BEEF-vdW run on Heusler TiCu2Al, zinc at the aluminum position (Zn_Al), 1 in every 8 substituted finished: N(E) within ~0.4 eV of EF = 0.479 states/eV per atom
HLE17 run on triclinic ordered Sn0.5Ge0.125Si0.375 (No. 1) finished: N(E) within ~0.4 eV of EF = 0.065 states/eV per atom
AM05 run on hexagonal Mg15 Si1 (No. 187), neutral vacancy on the magnesium sublattice (V_Mg) (site 5 of 5), 48-atom supercell finished: N(E) within ~0.4 eV of EF = 0.404 states/eV per atom
DFT-r2SCAN run on trigonal Fe3 La1 O9 Sr2 (No. 164) finished: N(E) within ~0.4 eV of EF = 0.213 states/eV per atom, spin polarization ratio near the Fermi energy = -10.53 %, largest on-site spin moment = 3.411 μ_B; vs measured: Fe3 La1 O9 Sr2 (P-3c1): ordered moment = 2.53 μB (for Fe, 5 K, neutron powder diffraction)
r²SCAN+rVV10 run on A15 Cr3Rh (No. 223), yttrium at the chromium position (Y_Cr), 1 in every 24 substituted (remark: doubtful) finished: N(E) within ~0.4 eV of EF = 0.913 states/eV per atom, spin polarization ratio near the Fermi energy = 3.65 %, total spin magnetic moment of the cell = 4.638 μ_B, largest on-site spin moment = 2.944 μ_B
mBEEF run on monoclinic Cr2 Nb2 V3 (No. 12) finished: N(E) within ~0.4 eV of EF = 1.148 states/eV per atom
DFT-PBEsol run on orthorhombic Ag2 Cu2 In3 Ni4 Sn1 (No. 44) finished: N(E) within ~0.4 eV of EF = 0.457 states/eV per atom, ΔE_mix vs. Amm2 Ni2CuAgIn2 and Amm2 Ni2CuAgSn2 = -11.41 meV/atom
DFT-r2SCAN run on HfZr3NbN5 (I4mm), neutral Hf-on-Zr antisite (site 2 of 3), 50-atom cell (remark: doubtful) finished: N(E) within ~0.4 eV of EF = 0.341 states/eV per atom
DFT-r2SCAN run on hexagonal Ge3 Sc5 (No. 193), lutetium at the scandium position (Lu_Sc) (8-fold site), 1 in every 20 substituted finished: N(E) within ~0.4 eV of EF = 0.564 states/eV per atom
HSE06+D3(BJ) run on tetragonal S1 V2 (No. 129) finished: N(E) within ~0.4 eV of EF = 0.485 states/eV per atom
DFT-HSE06 run on hexagonal Al3 Nb2 Rh1 (No. 194), neutral vacancy on the rhodium sublattice (V_Rh), 36-atom supercell finished: N(E) within ~0.4 eV of EF = 0.479 states/eV per atom
DFT-PBEsol run on Pt5Cu7 (P3m1), Ga substituting for Pt (site 2 of 5), 20% Ga finished: N(E) within ~0.4 eV of EF = 0.474 states/eV per atom
DFT-r2SCAN run on tetragonal Ga1 Ti1 Zn1 Zr1 (No. 119), lithium at the gallium position (Li_Ga), with 12.5% lithium finished: N(E) within ~0.4 eV of EF = 0.736 states/eV per atom
AM05 run on Nb3VN5 (Cm) finished: N(E) within ~0.4 eV of EF = 0.361 states/eV per atom
BLYP run on Mo3WPt4 (Fmm2) finished: N(E) within ~0.4 eV of EF = 0.681 states/eV per atom
DFT-r2SCAN run on tetragonal La1 Pt2 Zn2 (No. 139) finished: N(E) within ~0.4 eV of EF = 0.431 states/eV per atom